Computed values

K3AuSi3Ge (space group Pmn21) by PET-MAD-S 1.6 (machine-learned potential) → bulk modulus K 24 GPa
BaMoAsPO8 (space group Cm) by SevenNet-l3i5 (machine-learned potential) → bulk modulus K 54 GPa
Mg6Se2STe3 (space group P-62m) by PBE → bulk modulus K 54 GPa
ordered Cd0.5Zn0.5O (space group P3m1) by PBE → bulk modulus K 103 GPa
WRe2O9 (space group P4/mmm) by PET-OMat-S (machine-learned potential) → bulk modulus K 231 GPa
SnSi2Ge3 (space group I-4m2) by PBE → bulk modulus K 63 GPa
TiNiSi4 (space group R-3m) by PET-OMat-S (machine-learned potential) → bulk modulus K 121 GPa
LuAl3 (space group P63/mmc) by PBEsol → bulk modulus K 81 GPa
In3Al2BN6 (space group P31m) by PBE → bulk modulus K 159 GPa
rock-salt SrSe (space group Fm-3m) by PBE → bulk modulus K 41 GPa; vs experimental value: bulk modulus = 45.2 GPa (powder)
Sn3SiO8 (space group Immm) by MACE-MPA-0+D3(BJ) (machine-learned potential) → bulk modulus K 201 GPa
ordered Hf1.5Zr1.5N2 (space group Cm) by PET-OMat-S (machine-learned potential) → bulk modulus K 177 GPa